First-principles data

Q: What does r2SCAN+rVV10 give for RbKCaCl4 [I4mm]?
A: The volume per atom is 32 Å³/atom.

Q: What does r2SCAN+U+rVV10 give for Mo₃I₈ [P2₁/c]?
A: The volume per atom is 35 Å³/atom.

Task: estimate the DFT-r2SCAN result for Tb₂CuGe₆ [Amm2].
Answer: volume per atom 19 Å³/atom

Q: What does DFT-r2SCAN give for Ti2Ta [P-1]?
A: The volume per atom is 18 Å³/atom.

Q: What does r2SCAN+U give for Bi₄Mn₃ScO₁₂ [C2]?
A: The volume per atom is 13 Å³/atom.

Q: What does DFT-r2SCAN give for Cs₂NaAu₂ [C2/c]?
A: The volume per atom is 38 Å³/atom.

Task: estimate the DFT-r2SCAN result for BaAl(BO₃)F₂ [P6̄2c].
Answer: volume per atom 12 Å³/atom
When BaAl(BO3)F2 (P63/m) is measured, the volume is 12.12 Å³/atom (diffraction).

Task: estimate the r2SCAN+rVV10 result for InHCl₄ [C2/c].
Answer: volume per atom 27 Å³/atom

Q: What does r2SCAN+rVV10 give for Tl₂TaBr₂Cl₄ [C2/m]?
A: The volume per atom is 28 Å³/atom.

Q: What does r2SCAN+rVV10 give for TlBaNpS₄ [I4mm]?
A: The volume per atom is 30 Å³/atom.

Task: estimate the DFT-r2SCAN result for ThPaO₄ [R3̄m].
Answer: volume per atom 14 Å³/atom

Q: What does DFT-r2SCAN give for Ag₇SnSe₆ [R3]?
A: The volume per atom is 23 Å³/atom.

Task: estimate the DFT-r2SCAN result for BaRuSi [P4/nmm].
Answer: volume per atom 30 Å³/atom

Q: What does DFT-r2SCAN give for Y₆SnS₄ [Cmcm]?
A: The volume per atom is 24 Å³/atom.

Task: estimate the DFT-r2SCAN result for Rb₃TaBr₂F₆ [C2/m].
Answer: volume per atom 29 Å³/atom

Q: What does r2SCAN+rVV10 give for Ag(C2H6N2S)(CN) [P-1]?
A: The volume per atom is 11 Å³/atom.

Task: estimate the DFT-r2SCAN result for SrAg₄Au [F4̄3m].
Answer: volume per atom 21 Å³/atom

Q: What does r2SCAN+U+rVV10 give for MnSn2I6 [P-31m]?
A: The volume per atom is 39 Å³/atom.

Q: What does DFT-r2SCAN give for LiLaBiH [P4/nmm]?
A: The volume per atom is 21 Å³/atom.

Q: What does r2SCAN+U give for NaMgNpCl₆ [P3̄1c]?
A: The volume per atom is 27 Å³/atom.

Task: estimate the DFT-r2SCAN result for Sc₂MnGeC [P4/mmm].
Answer: volume per atom 16 Å³/atom

Task: estimate the r2SCAN+U+rVV10 result for Cr₂O₅ [P1̄].
Answer: volume per atom 13 Å³/atom

Q: What does DFT-r2SCAN give for K₂Ga₂Sb₂O₇ [P3̄m1]?
A: The volume per atom is 18 Å³/atom.

Q: What does DFT-r2SCAN give for La₂Y [Pnma]?
A: The volume per atom is 37 Å³/atom.